Simulation summary

AsO6SbZn (P42nm), temperature: 300 by HSE => lattice thermal conductivity in its best direction at 300 K by the Boltzmann equation in HSE06 17.14 W/(m K), mean lattice thermal conductivity with one isotope of each element at 300 K by the Boltzmann equation in HSE06 17.35 W/(m K), share of the heat-carrying phonons' scattering that is by four-phonon collisions at 300 K by the Boltzmann equation in HSE06 5.3 %, free path beyond which half of the heat is carried at 300 K by the Boltzmann equation in HSE06 67.4 nm, lattice thermal conductivity along a at 300 K by the Boltzmann equation in HSE06 16.90 W/(m K), lattice thermal conductivity along b at 300 K by the Boltzmann equation in HSE06 16.90 W/(m K)
GeSi2N4 (Cc) by HSE => lattice thermal conductivity in its best direction at 300 K by the Boltzmann equation in HSE06 96.37 W/(m K)
alpha-B6O, temperature: 300, grain: 20 by HSE => lattice thermal conductivity in its best direction at 300 K by the Boltzmann equation in HSE06 290.47 W/(m K), mean lattice thermal conductivity with one isotope of each element at 300 K by the Boltzmann equation in HSE06 306.10 W/(m K), share of the heat-carrying phonons' scattering that is by four-phonon collisions at 300 K by the Boltzmann equation in HSE06 0.8 %, free path beyond which half of the heat is carried at 300 K by the Boltzmann equation in HSE06 810.7 nm, lattice thermal conductivity along a at 300 K by the Boltzmann equation in HSE06 290.47 W/(m K), lattice thermal conductivity along b at 300 K by the Boltzmann equation in HSE06 290.47 W/(m K)
irarsite (IrAsS) (P213), temperature: 300 by HSE => lattice thermal conductivity in its best direction at 300 K by the Boltzmann equation in HSE06 46.33 W/(m K), mean lattice thermal conductivity with one isotope of each element at 300 K by the Boltzmann equation in HSE06 46.92 W/(m K), share of the heat-carrying phonons' scattering that is by four-phonon collisions at 300 K by the Boltzmann equation in HSE06 1.7 %, free path beyond which half of the heat is carried at 300 K by the Boltzmann equation in HSE06 238.7 nm, lattice thermal conductivity along a at 300 K by the Boltzmann equation in HSE06 46.33 W/(m K), lattice thermal conductivity along b at 300 K by the Boltzmann equation in HSE06 46.33 W/(m K)
Ga2GeO5 (Pbcm), temperature: 300 by HSE => lattice thermal conductivity in its best direction at 300 K by the Boltzmann equation in HSE06 19.92 W/(m K), mean lattice thermal conductivity with one isotope of each element at 300 K by the Boltzmann equation in HSE06 12.70 W/(m K), share of the heat-carrying phonons' scattering that is by four-phonon collisions at 300 K by the Boltzmann equation in HSE06 7.9 %, free path beyond which half of the heat is carried at 300 K by the Boltzmann equation in HSE06 66.3 nm, lattice thermal conductivity along a at 300 K by the Boltzmann equation in HSE06 9.63 W/(m K), lattice thermal conductivity along b at 300 K by the Boltzmann equation in HSE06 7.93 W/(m K)
NbO4Ta (C2/m), temperature: 300 by HSE => lattice thermal conductivity in its best direction at 300 K by the Boltzmann equation in HSE06 15.32 W/(m K), mean lattice thermal conductivity with one isotope of each element at 300 K by the Boltzmann equation in HSE06 11.59 W/(m K), share of the heat-carrying phonons' scattering that is by four-phonon collisions at 300 K by the Boltzmann equation in HSE06 5.1 %, free path beyond which half of the heat is carried at 300 K by the Boltzmann equation in HSE06 56.6 nm, lattice thermal conductivity along a at 300 K by the Boltzmann equation in HSE06 10.01 W/(m K), lattice thermal conductivity along b at 300 K by the Boltzmann equation in HSE06 15.32 W/(m K)
Cu5O8Pt2Zn (Immm), temperature: 300 by HSE (remark: without scattering by spins) => lattice thermal conductivity in its best direction at 300 K by the Boltzmann equation in HSE06 30.22 W/(m K), mean lattice thermal conductivity with one isotope of each element at 300 K by the Boltzmann equation in HSE06 25.30 W/(m K), lattice thermal conductivity along a at 300 K by the Boltzmann equation in HSE06 30.22 W/(m K), lattice thermal conductivity along b at 300 K by the Boltzmann equation in HSE06 26.79 W/(m K), lattice thermal conductivity along c at 300 K by the Boltzmann equation in HSE06 17.24 W/(m K)
Mo2O8SnW (Cm), temperature: 300 by HSE => lattice thermal conductivity in its best direction at 300 K by the Boltzmann equation in HSE06 27.33 W/(m K), mean lattice thermal conductivity with one isotope of each element at 300 K by the Boltzmann equation in HSE06 24.42 W/(m K), share of the heat-carrying phonons' scattering that is by four-phonon collisions at 300 K by the Boltzmann equation in HSE06 1.5 %, free path beyond which half of the heat is carried at 300 K by the Boltzmann equation in HSE06 119.2 nm, lattice thermal conductivity along a at 300 K by the Boltzmann equation in HSE06 27.28 W/(m K), lattice thermal conductivity along b at 300 K by the Boltzmann equation in HSE06 26.56 W/(m K)
HfO4Sn (P21/c) by HSE => lattice thermal conductivity in its best direction at 300 K by the Boltzmann equation in HSE06 13.36 W/(m K)
delafossite CuLaO2 (R-3m), temperature: 300 by HSE => lattice thermal conductivity in its best direction at 300 K by the Boltzmann equation in HSE06 25.02 W/(m K), mean lattice thermal conductivity with one isotope of each element at 300 K by the Boltzmann equation in HSE06 18.05 W/(m K), share of the heat-carrying phonons' scattering that is by four-phonon collisions at 300 K by the Boltzmann equation in HSE06 12.1 %, free path beyond which half of the heat is carried at 300 K by the Boltzmann equation in HSE06 183.4 nm, lattice thermal conductivity along a at 300 K by the Boltzmann equation in HSE06 14.45 W/(m K), lattice thermal conductivity along b at 300 K by the Boltzmann equation in HSE06 14.45 W/(m K)
AlAsO4 (Cmmm), temperature: 300 by HSE => lattice thermal conductivity in its best direction at 300 K by the Boltzmann equation in HSE06 70.18 W/(m K), mean lattice thermal conductivity with one isotope of each element at 300 K by the Boltzmann equation in HSE06 50.34 W/(m K), share of the heat-carrying phonons' scattering that is by four-phonon collisions at 300 K by the Boltzmann equation in HSE06 4.0 %, free path beyond which half of the heat is carried at 300 K by the Boltzmann equation in HSE06 76.0 nm, lattice thermal conductivity along a at 300 K by the Boltzmann equation in HSE06 54.32 W/(m K), lattice thermal conductivity along b at 300 K by the Boltzmann equation in HSE06 26.22 W/(m K)
cristobalite-type AsBO4, temperature: 300 by HSE => lattice thermal conductivity in its best direction at 300 K by the Boltzmann equation in HSE06 45.64 W/(m K), mean lattice thermal conductivity with one isotope of each element at 300 K by the Boltzmann equation in HSE06 42.31 W/(m K), share of the heat-carrying phonons' scattering that is by four-phonon collisions at 300 K by the Boltzmann equation in HSE06 13.7 %, free path beyond which half of the heat is carried at 300 K by the Boltzmann equation in HSE06 79.6 nm, lattice thermal conductivity along a at 300 K by the Boltzmann equation in HSE06 45.64 W/(m K), lattice thermal conductivity along b at 300 K by the Boltzmann equation in HSE06 45.64 W/(m K)
FOV (Pnma), temperature: 300 by HSE (remark: without scattering by spins) => lattice thermal conductivity in its best direction at 300 K by the Boltzmann equation in HSE06 33.69 W/(m K), mean lattice thermal conductivity with one isotope of each element at 300 K by the Boltzmann equation in HSE06 20.37 W/(m K), lattice thermal conductivity along a at 300 K by the Boltzmann equation in HSE06 14.11 W/(m K), lattice thermal conductivity along b at 300 K by the Boltzmann equation in HSE06 13.25 W/(m K), lattice thermal conductivity along c at 300 K by the Boltzmann equation in HSE06 33.69 W/(m K)
hafnon (HfO4Si), temperature: 300 by HSE => lattice thermal conductivity in its best direction at 300 K by the Boltzmann equation in HSE06 22.09 W/(m K), mean lattice thermal conductivity with one isotope of each element at 300 K by the Boltzmann equation in HSE06 20.05 W/(m K), share of the heat-carrying phonons' scattering that is by four-phonon collisions at 300 K by the Boltzmann equation in HSE06 3.5 %, free path beyond which half of the heat is carried at 300 K by the Boltzmann equation in HSE06 82.2 nm, lattice thermal conductivity along a at 300 K by the Boltzmann equation in HSE06 18.83 W/(m K), lattice thermal conductivity along b at 300 K by the Boltzmann equation in HSE06 18.83 W/(m K) [lab value: thermal conductivity 11 W/(m K) (polycrystal, 295 K)]
zinc-blende AlP (F-43m), temperature: 300 by HSE06+D3 => lattice thermal conductivity in its best direction at 300 K by the Boltzmann equation in HSE06 111.49 W/(m K), mean lattice thermal conductivity with one isotope of each element at 300 K by the Boltzmann equation in HSE06 111.49 W/(m K), share of the heat-carrying phonons' scattering that is by four-phonon collisions at 300 K by the Boltzmann equation in HSE06 9.0 %, free path beyond which half of the heat is carried at 300 K by the Boltzmann equation in HSE06 385.1 nm, lattice thermal conductivity along a at 300 K by the Boltzmann equation in HSE06 111.49 W/(m K), lattice thermal conductivity along b at 300 K by the Boltzmann equation in HSE06 111.49 W/(m K) [lab value: thermal conductivity 90 W/(m K) (zincblende, 298 K)]
Tl2Pb2Cu2GeSiO8 (P-1), temperature: 300 by HSE => lattice thermal conductivity in its best direction at 300 K by the Boltzmann equation in HSE06 0.64 W/(m K), mean lattice thermal conductivity with one isotope of each element at 300 K by the Boltzmann equation in HSE06 0.43 W/(m K), share of the heat-carrying phonons' scattering that is by four-phonon collisions at 300 K by the Boltzmann equation in HSE06 29.9 %, free path beyond which half of the heat is carried at 300 K by the Boltzmann equation in HSE06 4.1 nm, lattice thermal conductivity along a at 300 K by the Boltzmann equation in HSE06 0.48 W/(m K), lattice thermal conductivity along b at 300 K by the Boltzmann equation in HSE06 0.40 W/(m K)